First-principles data

With DD-r2SCANH, we obtain for trigonal Zr3S2Se4 [#164] a calculated smallest direct gap of 1.578 eV.
Experiment gives TaAl3 (I4/mmm) a = 3.851, c = 8.558 Å (D0_22) and a density of 6.9 g/cm³. With r2SCAN, we obtain for D022 tantalum trialuminide [#139] a lattice constant a of 3.835 Å, a lattice constant c of 8.506 Å, a density of 6.951 g/cm³, a mean distance to the nearest neighbour of 2.712 Å and a mean distance from Al to its 12 nearest neighbours of 2.813 Å.
Calculations on Y2ScAlN4 [Pmmm] with SCAN+rVV10 yield a hole mass (harmonic mean over directions) of 0.348 m_e.
With r2SCAN, we obtain for BeCN2 [I-4m2] (-1% uniaxial strain along [001]) a mean transverse strain of 0.381 %.
With MACE-MPA-0 (machine-learned potential), we obtain for LaY2LuO6 [P3m1] a lowest optical phonon at the zone centre (negative if imaginary) of 61.62 cm⁻¹.
Calculations on monoclinic Rb2Zn2OSe2 [#12] (uniaxially strained by -2% along [100]) with LDA yield a volume of 22.2 Å³ per atom.
In the lab, MgTe (F-43m) shows a band gap of 3.6 eV. With GW (G0W0 from r2SCAN), we obtain for cubic magnesium telluride [#216] a calculated band gap of 3.99 eV.
With PBEsol+D3(BJ), we obtain for orthorhombic La2Au4Zn2GaSn [#21] a density of states within about 0.2 eV of the Fermi level of 0.567 states/eV per atom.
With AM05, we obtain for cubic VPt2Al [#225] a volume of 14.5 Å³ per atom.
Experiment gives CaF2 (Fm-3m) a volume of 13.50 Å³/atom (100 K, diffraction). Calculations on orthorhombic calcium fluoride with PBEsol yield a volume of 12.2 Å³ per atom.
Calculations on orthorhombic YLuRu4Ge2Si2 [#38] with HSE06 yield a calculated band gap of 0.00 eV.
In the lab, Sc2S3 (Fddd) shows an optical gap of 2.53 eV (at an unstated temperature, by diffuse reflectance, on a powder). Calculations on monoclinic scandium(III) sulfide [#15] with HISS+SOC yield a calculated smallest direct gap of 2.509 eV.